When a (110) film of CdSe (about 9 Å thick) is calculated with r²SCAN, the electron affinity is 4.26 eV.
When the (110) orthorhombic CsKTe3 surface (Cmc21) (13.9 Å film) is calculated with PBE, the electron affinity is 3.63 eV.
When the (10-10) surface of wurtzite InAs (P63mc) (18.7 Å film) is calculated with PBE, the electron affinity is 4.47 eV. When InAs (zincblende, F-43m) is measured, the electron affinity is 4.9 eV (298 K).
When a two-dimensional (2D) nanosheet of β-indium monoselenide (1 layer) is calculated with PBE+D3(BJ), the electron affinity is 4.33 eV. In the lab, InSe (layered, R3m) shows an electron affinity of 4.45 eV (few layers).
We ran PBE on the (11-20) rhombohedral AlGaO3 surface (R3c) (9.7 Å film) and found that its electron affinity is 4.69 eV.
When the (010) monoclinic Ge2BiSbTe5 surface (Cm) (9.3 Å film) is calculated with HSE06@PBE (remark: doubtful: differences from other cells or methods may come from unequal k-meshes, smearings or other settings), the electron affinity is 4.48 eV.
When the (100) surface of HfTiO4 (I-4m2) (3.9 Å film) is calculated with PBE+U, the electron affinity is 2.98 eV.
We ran r²SCAN+rVV10+SOC on the (010) orthorhombic indium(I) iodide surface (Cmcm) (18.7 Å film) and found that its electron affinity is 3.23 eV.
When the (11-20) trigonal CdZnSe2 surface (P3m1) (6.2 Å film) is calculated with PBEsol, the electron affinity is 3.92 eV.
When the (110) zinc-blende gallium(III) phosphide surface (9.7 Å film) is calculated with WC, the electron affinity is 4.31 eV. Measurements on it find an electron affinity of 3.45 eV (single crystal, (110) face, cleaved surface, approximate preliminary value, photoemission).
When the (11-20) trigonal Mg2ZnSTe2 surface (P3m1) (8.7 Å film) is calculated with PBE+D3(BJ), the electron affinity is 3.56 eV.
We ran TPSS on the (10-10) wurtzite boron phosphide surface (11.0 Å film) and found that its electron affinity is 4.40 eV.
We ran HSE06 on the (11-20) rhombohedral BaHfN2 surface (R3m) (7.3 Å film) and found that its electron affinity is 2.09 eV.
When the (11-20) surface of SnGe2SeTe2 (P3m1) (6.3 Å film) is calculated with HSE06@PBE, the electron affinity is 4.01 eV.
When the (10-10) 2H-aluminum nitride surface (5.4 Å film) is calculated with HSE06@PBE, the electron affinity is 2.80 eV. When AlN (wurtzite, P63mc) is measured, the electron affinity is 1.9 eV (298 K).
When the (001) monoclinic SnGeO4 surface (P21/c) (9.9 Å film) is calculated with HSE06@PBE, the electron affinity is 6.83 eV.
When a two-dimensional (2D) nanosheet of hexagonal gallium(II) telluride (P63/mmc) (3 layers) is calculated with rev-vdW-DF2, the electron affinity is 4.42 eV.
When the (100) surface of GeSiN2O (P21) (9.6 Å film) is calculated with PBE, the electron affinity is 3.98 eV.
When the (010) surface of MgCd2S3 (Imm2) (6.1 Å film) is calculated with r²SCAN, the electron affinity is 3.68 eV.
We ran LDA on a two-dimensional (2D) nanosheet of triclinic SbAsP2 (P1) (2 layers) (remark: doubtful) and found that its electron affinity is 3.90 eV.
We ran PBE on the (010) monoclinic Y2ScNbO7 surface (Cm) (14.4 Å film) and found that its electron affinity is 1.78 eV.
We ran HSE06 on a (100)-oriented film of sodium zinc antimonide (about 11 Å thick, with Li for the outermost Na) and found that its electron affinity is 3.72 eV.
When the (010) orthorhombic Na5LiC6 surface (Imm2) (12.1 Å film) is calculated with WC, the electron affinity is 1.03 eV.
We ran HSE06 on a two-dimensional (2D) nanosheet of SnPbSSe and found that its electron affinity is 2.81 eV.